Simulation summary

## triclinic CaLaRh2Sn4 in P-1
DFT (r2SCAN) results
average volume per atom: 23.1 A^3/atom

## orthorhombic CoPd5HfGe4 in Amm2
DFT (PBEsol) results
average volume per atom: 15.1 A^3/atom

## BaSrGe3 in Cmcm
PET-OMAD-S (machine-learned potential) results
average volume per atom: 27.6 A^3/atom

## cubic KRbCoF6 in F-43m
DFT (PBEsol) results
remark: doubtful
average volume per atom: 15.6 A^3/atom

## monoclinic CsHF2 in C2/m
SevenNet-0 (machine-learned potential) results
average volume per atom: 24.3 A^3/atom

## NiCu in Pmma
PET-OMat-S (machine-learned potential) results
average volume per atom: 11.2 A^3/atom

## M'-YTaO4 in P2/c
DFT (r2SCAN) results
average volume per atom: 12.3 A^3/atom
observed: volume 12.22 Å³/atom (diffraction)

## Li2MgZrS4 in P2/m
DFT (PBEsol) results
average volume per atom: 17.3 A^3/atom

## tetragonal ordered Mg0.5Cd0.5S in P-4m2
hybrid DFT (HSE06) results
average volume per atom: 24.0 A^3/atom

## tetragonal CaRuP in P4/nmm
DFT (r2SCAN) results
average volume per atom: 18.6 A^3/atom

## monoclinic Ag7Cu2 in C2/m
r2SCAN+SOC results
average volume per atom: 16.0 A^3/atom

## MoVC2 in P-3m1
DFT (r2SCAN) results
average volume per atom: 9.9 A^3/atom